At the MACE-MPA-0 (machine-learned potential) level, rhombohedral Cu4ZrLu2Ca in R-3m shows a volume of 20 Å³ per atom.
According to PBE+D3(BJ), monoclinic GaB5N4P2 in Cm (P = 0.5 GPa) has a volume of 12 Å³ per atom.
When Cu3BaO4 (Cmmm) is measured, the volume is 14.80 Å³/atom (diffraction). According to PET-OMat-S (machine-learned potential), orthorhombic Cu3BaO4 in Cmmm has a volume of 16 Å³ per atom.
According to DFT-PBEsol, β-Ge3N4 in P63/m (P63 starting geometry) has a volume of 12 Å³ per atom.
Experiment gives MnSeO4 (Pnma) a volume of 13.39 Å³/atom (diffraction). According to DFT-r2SCAN, orthorhombic MnSeO4 in Cmcm (AFM, alternating (001) planes) has a volume of 13 Å³ per atom.
According to PET-OMat-S (machine-learned potential), hexagonal ordered Ge0.75Sn0.25 in P63mc has a volume of 27 Å³ per atom.
According to DFT-PBEsol, trigonal AlGa5P4As2 in P3m1 has a volume of 22 Å³ per atom.
According to SevenNet-0 (machine-learned potential), tetragonal ordered Ba0.5Sr0.5F2 in P4/nmm (+0.5% (001) biaxial strain) has a volume of 19 Å³ per atom.
According to DFT-PBE, tetragonal PbSi4 in I-4m2 has a volume of 24 Å³ per atom.
When ZnBaF4 (Cmc21) at ambient pressure is measured, the volume is 14.79 Å³/atom (10 K, diffraction). At the PET-OMat-S (machine-learned potential) level, rhombohedral ZnBaF4 in R-3m (P = 5 GPa) shows a volume of 15 Å³ per atom.
In experiments on unstrained TaN (P-6m2), the volume is 10.78 Å³/atom (diffraction). According to DFT-PBE, WC-type TaN (+1.2% (0001) biaxial strain) has a volume of 11 Å³ per atom.
At the DFT-PBEsol level, monoclinic SbGa2BN4 in Cm (P = 5 GPa) shows a volume of 11 Å³ per atom.
Measurements on ReNiSr2O6 (I4/m) find a volume of 12.17 Å³/atom (diffraction). At the DFT-PBE level, cubic ReNiSr2O6 in Fm-3m shows a volume of 13 Å³ per atom.
At the SevenNet-l3i5 (machine-learned potential) level, orthorhombic ZnBeO2 in Pmn21 shows a volume of 9 Å³ per atom.
According to SevenNet-0 (machine-learned potential), monoclinic VTaTi6C4 in Cm (P = 9 GPa) has a volume of 12 Å³ per atom.
At the PET-MAD-S 1.6 (machine-learned potential) level, hexagonal Pt5Ba in P6/mmm shows a volume of 19 Å³ per atom.